formula & symmetry & system & functional & remark & total magnetic moment per atom [Bohr magnetons per atom] & expt. \\
\hline
Ba₂MgNi₄Ge₄ & Cmcm & - & GGA-PBE & - & 0.0 & - \\
PdNiAg2 & Pmmm & -0.8% biaxial strain in the (010) plane & r²SCAN & - & 0.2 & - \\
SrNiO₂ & Cmcm & FM spin arrangement & GGA-PBEsol & - & 0.1 & - \\
Sr2RuNbO6 & P4/mmm & - & vdW-DF-C09 & doubtful & 0.1 & - \\
EuPdCdCu & F4̄3m & - & GGA-PBE & - & 1.8 & - \\
B20-type MnGe & - & in the RuGe lattice & GGA-PBEsol & - & 1.0 & unstrained MnGe (cubic B20 (FeSi type), P213): saturation moment per atom = 1 μB (ceramic, high-field magnetisation) \\
L12 Pd3Fe & Pm-3m & - & GGA-PBE & - & 1.1 & saturation moment per atom = 1.1 μB (magnetic induction) \\
CoAg & Cmmm & - & r²SCAN & - & 1.0 & - \\
Fe₂IrNi₅ & I4/mmm & pressure: 4 GPa & optB88-vdW & - & 1.2 & - \\
Fe₇O₈ & R3̄m & ε_[0001] = -1.5%, uniaxial & r²SCAN & - & 0.3 & - \\
AgCrSe₂ & R3m & antiferromagnetic order between adjacent (101̄0) planes & GGA-PBEsol & - & 0.0 & AgCrSe2 (hexagonal delafossite-type, polar R3m): saturation moment per atom = 0.7 μB (single crystal, in a saturating field, pulsed-field magnetization) \\
Na₂CrO₂ & Immm & - & TPSS & - & 0.7 & - \\
CoFe₂O₄ & Fd3̄m & - & LAK & - & 1.1 & saturation moment per atom = 0.529 μB (spinel, 0 K) \\
NiAs-type CrTe & P63/mmc & +2% uniaxial strain along [11-20], other dimensions held & SCAN & - & 2.0 & unstrained CrTe (P63/mmc): saturation moment per atom = 1.2 μB \\
NiFe & P4/nmm & (110) biaxial strain, ε = +1% & r²SCAN & - & 1.7 & unstrained Fe0.5Ni0.5 (alloy, Fm-3m): saturation moment per atom = 1.65 μB (magnetisation) \\
NiCu & P6̄m2 & - & BLYP & doubtful & 0.1 & - \\